Simulation summary

tetragonal MoBaO₄ was studied in QSGW with the vertex, where its E_g (QSGW with vertex corrections) equals 7.30 eV and its vertex-corrected QSGW direct band gap equals 7.30 eV. As measured, it has a band gap of 4.43 eV (Urbach fit of absorption edge) and an optical gap of 4.47 eV (scheelite, powder, ball-milled 30 min at 850 rpm, crystallite size 27 nm, UV-Vis absorption).
Within QSGW with the vertex, ordered ZnSe₀.₅S₀.₅ in P-4m2 is found to have an E_g (QSGW with vertex corrections) of 3.34 eV and a vertex-corrected QSGW direct band gap of 3.34 eV.
Within QSGW with the vertex, MgAgAs-type SnAuSc is found to have an E_g (QSGW with vertex corrections) of 0.21 eV and a vertex-corrected QSGW direct band gap of 1.62 eV.
Within QSGW with the vertex, MgAgAs-type PtTiGe is found to have an E_g (QSGW with vertex corrections) of 1.14 eV and a vertex-corrected QSGW direct band gap of 1.96 eV.
GaAuI₄ in I-4 was studied in QSGW with the vertex, where its E_g (QSGW with vertex corrections) equals 3.52 eV and its vertex-corrected QSGW direct band gap equals 3.52 eV.
Within QSGW with the vertex, tetragonal TlInSe2 in I4/mcm is found to have an E_g (QSGW with vertex corrections) of 1.67 eV and a vertex-corrected QSGW direct band gap of 1.67 eV. In experiments on it, the band gap is 1.21 eV (single crystal, indirect) and the smallest direct gap is 1.36 eV (TlSe type, single crystal, forbidden direct transition fit, optical absorption).
Within QSGW with the vertex, alpha-RbN₃ in I4/mcm is found to have an E_g (QSGW with vertex corrections) of 8.17 eV and a vertex-corrected QSGW direct band gap of 8.17 eV.
Ba2ZnN2 in I4/mmm was studied in QSGW with the vertex, where its E_g (QSGW with vertex corrections) equals 1.90 eV and its vertex-corrected QSGW direct band gap equals 1.98 eV.